Computed values

Within DFT-PBE, RhCoAs in No. 62 is found to have an a-axis lattice constant of 5.949 Å, a b of 3.788 Å, a c of 7.009 Å, a theoretical density of 9.957 g/cc, a mean nearest-neighbour (NN) spacing of 2.360 Å and a smallest interatomic separation of 2.303 Å. Measurements on it find a = 5.918, b = 3.746, c = 7.029 Å (diffraction, on the paper's own axes).

Within DFT-PBEsol, a (11-20) slab of WC-type molybdenum monocarbide (7.2 Å thin film) is found to have a work function of 4.3 eV. Experimentally, MoC (phase not stated) has a work function of 3.8 eV.

Within DFT-PBE, a (100) slab of CoB (cobalt monoboride) in No. 62 (10.2 Å thin film) is found to have a DOS at the Fermi level of 0.418 states/eV per atom.

Within PET-MAD-S 1.6 (machine-learned potential), Ca substituting for Ba in BaGe in Cmcm (1 in 16) is found to have an energy of substitution of 0.2 eV.

Within DFT-PBEsol, Pt3ZnS4O2 in Amm2 is found to have a DOS within ~0.4 eV of EF of 0.178 states/eV per atom.

β-iron tetraphosphide was studied in SevenNet-0 (machine-learned potential), where its average volume per atom equals 15 Å³/atom. Experiment gives it a volume of 14.55 Å³/atom (diffraction).

An ultrathin sheet of Al3In3Se4S2 was studied in SCAN (remark: doubtful), where its electron affinity (EA) equals 3.9 eV.

A neutral vanadium-on-Mo antisite in MoVS4 in No. 187 (24-atom simulation cell, with respect to the elemental phases) was studied in SevenNet-l3i5 (machine-learned potential) (remark: doubtful: it includes the strain energy of another functional's geometry), where its formation enthalpy equals 0.0 eV.

Within DFT-PBEsol, Hf3GeSi2N8 in Pm is found to have a mean separation ⟨d⟩ between hafnium and its 4 closest neighbors of 2.016 Å.

Substitutional Se on the Te site (next to 2 Bi and 1 Sb) in a sheet of BiSbTe3 (1 out of 12) was studied in HSE06@PBE, where its calculated widest DOS gap near the Fermi level EF equals 1.177 eV and its calculated E_gap (HOMO-LUMO) equals 1.177 eV.

Within HSE06@PBE, Si substituting for As in Ag3AsS3 in R3c (25% Si) is found to have a calculated widest DOS gap near the Fermi level EF of 1.022 eV, a calculated E_gap (HOMO-LUMO) of 1.022 eV, a net spin magnetisation per cell of 1 μB and a maximum local spin moment of 0.214 μB. Measurements on undoped Ag3AsS3 (R3c) find an optical gap of 2.01 eV (with the transitions taken as indirect, at an unstated temperature, from a Tauc plot).

SnPb3Ge4Si4 in P1 was studied in DFT-PBEsol, where its E_f equals 0.2 eV/atom.

Within DFT-PBE, CeHgO3 in R32 is found to have a calculated widest DOS gap near the Fermi level EF of 1.555 eV and a calculated E_gap (HOMO-LUMO) of 1.555 eV.

The (110) surface of ZrCoBi in F-43m (10.9 Å film) was studied in DFT-PBE, where its electron affinity (EA) equals 3.8 eV.

A (10-10) slab of In3AlGa2P3As3 in No. 157 (18.5 Å thin film) was studied in DFT-r2SCAN (remark: doubtful: it includes the strain energy of another functional's geometry), where its surface formation energy equals 0.5 J/m².

NbWO4 in No. 187 was studied in r2SCAN+SOC (remark: doubtful), where its DOS within ~0.4 eV of EF equals 0.325 states/eV per atom.

YScSi2O7 in C2 was studied in PW91 (remark: doubtful: it includes the strain energy of another functional's geometry), where its E_mix (ref. Sc2Si2O7 and Y2Si2O7, both C2/m) equals 0.655 meV per atom.

Ga substituting for Zn in ZnAl2O4 spinel in Fd-3m (25% Ga) was studied in PBEsol+D3 (remark: doubtful), where its net spin magnetisation per cell equals 0.205 μB and its maximum local spin moment equals 0.054 μB.

A neutral vacancy on the Sr sublattice in cubic perovskite strontium titanium trioxide (40-atom simulation cell, with respect to the elemental phases) was studied in MACE-MPA-0+D3(BJ) (machine-learned potential), where its formation enthalpy equals 8.4 eV.

The (010) surface of Mg5ZnO6 in Cmmm (19.0 Å film) was studied in DFT-r2SCAN, where its surface formation energy equals 1.1 J/m².

In6C3Te2S in No. 8 was studied in DFT-PBE, where its average volume per atom equals 24 Å³/atom.

Within SevenNet-l3i5 (machine-learned potential), a neutral vacancy on the Si sublattice (site 1 of 2) in ordered Ge0.25Si0.75O2 in No. 12 (36-atom simulation cell, with respect to the elemental phases) is found to have a formation enthalpy of 14.0 eV.

The (11-20) surface of InAl2P3 in P3m1 (5.9 Å film) was studied in DFT-PBEsol, where its mean nearest-neighbour (NN) spacing equals 2.373 Å, its slab thickness between the outermost nuclei equals 4.656 Å and its smallest interatomic separation equals 2.322 Å.

A thin (001)-oriented layer of Mn2Fe3 (thickness ≈ 13 Å, indexed as {310} in the underlying cubic cell) was studied in DFT-PBEsol, where its a-axis lattice constant equals 2.774 Å, its b equals 8.737 Å, its mean nearest-neighbour (NN) spacing equals 2.387 Å and its thickness excluding van der Waals radii equals 12.42 Å.

A (11-20) slab of wurtzite Si0.5Ge0.5 in No. 186 (H-passivated thin film, t = 7.9 Å) was studied in HSE06@PBE, where its ionisation energy equals 5.2 eV.

A thin (100)-oriented layer of LiAl3 (about 10 Å thick, with lead in place of the outermost aluminum) was studied in DFT (LDA), where its DOS within ~0.2 eV of EF equals 0.396 states/eV per atom.

Within DFT-PBE, a neutral vacancy on the Si sublattice in α-cristobalite silicon(IV) oxide in No. 92 (calculated in a cell of 24 atoms) is found to have an average outward breathing displacement of the defect's nearest neighbours of -0.160 Å and a maximum host-atom displacement Δr_max of 0.520 Å.

Within DFT-PBE, Rb2Bi3 in No. 69 is found to have an a-axis lattice constant of 9.099 Å, a b of 11.87 Å and a c of 16.52 Å.

The (110) surface of VTaC2 in P4/mmm (8.7 Å film) was studied in DFT-PBEsol (remark: doubtful: it includes the strain energy of another functional's geometry), where its surface formation energy equals 1.7 J/m².

Bi3Se2S in No. 164 was studied in DFT-PBE (remark: doubtful), where its DOS within ~0.2 eV of EF equals 0.472 states/eV per atom.

A (110) slab of theta-aluminum(III) oxide (5.7 Å thin film) was studied in PBE+D3(BJ), where its ionisation energy equals 7.1 eV.

The (100) surface of TiTaGeSi3 in C2 (4.2 Å film) was studied in DFT-PBEsol, where its mean nearest-neighbour (NN) spacing equals 2.556 Å, its slab thickness between the outermost nuclei equals 2.981 Å and its smallest interatomic separation equals 2.528 Å.